First-principles data

Calculations on cubic Mn2CoGa in F-43m (+1.6% (111) biaxial strain) with SevenNet-l3i5 (machine-learned potential) yield a volume of 13 Å³/atom. Calculations on monoclinic HgSc2Se2Te2 in C2 (+3% (001) biaxial strain) with GGA-PBEsol yield a volume of 33 Å³/atom. With r²SCAN, we obtain for monoclinic CuAgCdGeS2Te2 in C2 a volume of 26 Å³/atom. Calculations on MgCuO2 in Cmme (+3% uniaxial strain along [010]) with r2SCAN+D3(BJ) yield a volume of 9 Å³/atom. With HSEsol, we obtain for BaAl2H2 in P-3m1 a volume of 18 Å³/atom. Calculations on cubic SrF2 in Fm-3m (started as Pnma) with LDA yield a volume of 15 Å³/atom. Measurements on it find a volume of 16.26 Å³/atom (diffraction). With N12, we obtain for rhombohedral Ti3VC2 in R-3m a volume of 12 Å³/atom. With MS1, we obtain for tetragonal Ag2HgGeS4 in I-4 a volume of 23 Å³/atom.